A neutral Cu-on-Ag antisite defect (Cu_Ag) (next to 2 Ag, 6 Cu and 4 Sn) in Ag2Cu3NiSn2 (space group Pm, #6) (32-atom simulation cell) was studied in BEEF-vdW, where its near-Fermi-level density of states (DOS, window half-width ≈ 0.4 eV) equals 0.360 states/eV per atom.
BaSrPdGa (space group R3m, #160) was studied in GGA-PBEsol, where its lowest optical phonon frequency at Γ (imaginary shown as negative) equals 58.81 cm^-1.
Within PET-OMat-S (machine-learned potential), neutral Cu in an interstitial position (Cu_i) in Cs2Rb2OBr2 (space group I4/mmm, #139) (vs. pure elements, 35 atoms/cell) is found to have an E_form of 1.73 eV.
A sheet of GaAl3N3Sb was studied in GGA-PBEsol (remark: doubtful), where its near-Fermi-level density of states (DOS, window half-width ≈ 0.4 eV) equals 0.145 states/eV per atom.
A neutral Al vacancy in Co7Al (space group Fm-3m) (32-atom cell, Al-rich) was studied in HSE (remark: doubtful: it includes the strain energy of another functional's geometry), where its E_form equals 2.99 eV.
A neutral Zn vacancy (site 1 of 2) in HgZn4Te5 (space group I-4m2) (30-atom cell) was studied in r²SCAN (remark: doubtful: the moment doesn't fit the electron count, so bands are partly filled on this k-mesh), where its net spin magnetisation per cell equals 1.185 Bohr magnetons and its largest single-site spin moment (m_max) equals 0.112 Bohr magnetons.
RbNaCdO2 (space group C2/c, #15) was studied in GGA-PBEsol, where its bulk modulus K equals 50 GPa.
Co on the Ag site (Co_Ag) in rocksalt AgCl (space group Fm-3m, #225) (site fraction 1/16) was studied in GGA-PBEsol, where its net spin magnetisation per cell equals 2.074 Bohr magnetons and its largest single-site spin moment (m_max) equals 1.930 Bohr magnetons.
Zr6TeSSe10 (space group P1) was studied in r2SCAN+rVV10, where its volume per atom equals 26.1 Å³/atom.
Within v2-sregTM, BaSrPdAl (space group R3m, #160) is found to have a near-Fermi-level density of states (DOS, window half-width ≈ 0.2 eV) of 0.992 states/eV per atom and an average band velocity magnitude at E_F of 3.027 10⁵ m/s.
Within r²SCAN, N substituting for Ge (site 3 of 6) in Sn3Ge3Si (space group Cm) (16.7% N) is found to have a near-Fermi-level density of states (DOS, window half-width ≈ 0.4 eV) of 0.165 states/eV per atom.
Within MS0, NbMoS2Se2 (space group Imm2, #44) (remark: doubtful: it includes the strain energy of another functional's geometry) is found to have a formation energy of -0.83 eV per atom.
Within HSE, monoclinic Cu2GeS3 (space group Cc) is found to have a crystallographic density D_x of 4.404 g cm⁻³, a mean nearest-neighbor separation of 2.243 Å, a lattice parameter a of 6.455 Å, a b lattice parameter of 11.32 Å, a c lattice constant of 6.442 Å and a lattice angle β of the conventional cell of 108.5 degrees. In experiments on it, the density is 4.36 g/cm³ and a = 6.439, b = 11.316, c = 6.416 Å (powder XRD, on the paper's own axes).
Se substituting for Te in Sc2MnTeO8 (space group Cmmm) (1 in 4) was studied in GGA-PBEsol, where its substitution energy equals 2.30 eV.
In substituting for Mg (next to 8 Mg) in Mg14YSc (space group P4/mmm) (3.57% In) was studied in HSE, where its near-Fermi-level density of states (DOS, window half-width ≈ 0.4 eV) equals 0.442 states/eV per atom.
The (100) surface of Na4GaI5 (space group C2/m) (13.1 Å film) was studied in r²SCAN, where its calculated energy gap equals 3.30 eV.
P on the Te site (P_Te) in ordered CdS0.625Se0.125Te0.25 (space group Pmm2, #25) (site fraction 1/4) was studied in HISS (remark: doubtful), where its calculated largest energy gap near the Fermi level equals 1.071 eV and its net spin magnetisation per cell equals 1 Bohr magnetons.
Within r2SCAN+SOC, a neutral N vacancy (V_N) (site 3 of 4) in HfTi5N6 (space group P4/mmm, #123) (48-atom simulation cell) is found to have a near-Fermi-level density of states (DOS, window half-width ≈ 0.4 eV) of 0.420 states/eV per atom.
A (111) film of Hf2Co6B (about 9 Å thick (on the ordered crystal's own axes)) was studied in HSE, where its near-Fermi-level density of states (DOS, window half-width ≈ 0.2 eV) equals 0.222 states/eV per atom, its spin polarization near E_F equals -35.11 % and its largest single-site spin moment (m_max) equals 1.655 Bohr magnetons.
A neutral Ir-on-vanadium antisite defect (Ir_V) in Y2VIr3 (space group R-3m, #166) (vs. pure elements, 24 atoms/cell) was studied in SevenNet-0 (machine-learned potential), where its E_form equals -1.05 eV.
I on the Te site (I_Te) (site 1 of 7) in ordered WS0.25Te1.75 (space group P3m1, #156) (site fraction 1/28) was studied in HSE (remark: doubtful: it includes the strain energy of another functional's geometry), where its substitution energy equals 1.44 eV.
A neutral C-on-Ti antisite in TiNbCAs (space group P-3m1) (32-atom cell) was studied in r2SCAN+rVV10, where its near-Fermi-level density of states (DOS, window half-width ≈ 0.4 eV) equals 0.365 states/eV per atom.
Within r2SCAN+SOC, Ti on the Sc site (Ti_Sc) (site 3 of 4) in YSc4InN6 (space group P3m1, #156) (site fraction 1/12) is found to have a substitution energy of 0.65 eV.
Within r2SCAN+D4, the (010) surface of ordered Mg0.2Cd0.4Zn0.4S (space group Cm, #8) (7.9 Å slab) is found to have a γ_surf of 0.61 J/m2.